Computed values

We ran DFT-HSE06 on In<sub>6</sub>Te<sub>5</sub>S (Cm, monoclinic) and found that its calculated E<sub>gap</sub> is 0.80 eV.
We ran rev-vdW-DF2 on a neutral N vacancy (next to 3 Mo and 1 W) in WMoN<sub>2</sub> (P3m1, trigonal) (36-atom supercell, referenced to the pure elements) (remark: doubtful: it includes the strain energy of another functional's geometry) and found that its defect formation enthalpy ΔH<sub>f</sub> is 1.64 eV.
When a sheet of CdNi3O4 is calculated with DFT-PBEsol, the density of states N(E) averaged over approximately E<sub>F</sub> ± 0.4 eV is 0.743 states/eV per atom, the spin polarization ratio near the Fermi energy is -55.13 % and the maximum local spin moment is 1.033 μB.
When Ga<sub>2</sub>AlAs<sub>3</sub>(010) (Imm2, orthorhombic) (slab thickness = 6.0 Å) is calculated with DFT-PBEsol, the EA is 5.05 eV.
When a neutral In vacancy in YScInN<sub>3</sub> (P3m1, trigonal) (24-atom supercell) is calculated with DFT-r2SCAN, the average outward relaxation of the first-neighbor shell around the defect is 0.125 Å and the largest displacement of a host atom is 0.136 Å.
Experiment gives AlN (wurtzite, P63mc) an electron affinity of 1.9 eV (298 K). When AlN(110) (F-43m, cubic) (slab thickness = 7.8 Å) is calculated with DFT-PBE, the EA is 3.20 eV.
We ran LDA+U on trigonal SnGeTi₂O₈ (No. 143) and found that its average volume per atom is 20.8 Å³ per atom.
Measurements on undoped BP (F-43m) find a band gap of 2.0 eV (300 K). When As replacing P in zincblende BP (F-43m, cubic) (1/16 substitution) is calculated with DFT-PBEsol, the calculated widest gap in the density of states around E<sub>F</sub> is 1.210 eV and the calculated E<sub>gap</sub> (HOMO-LUMO) is 1.210 eV.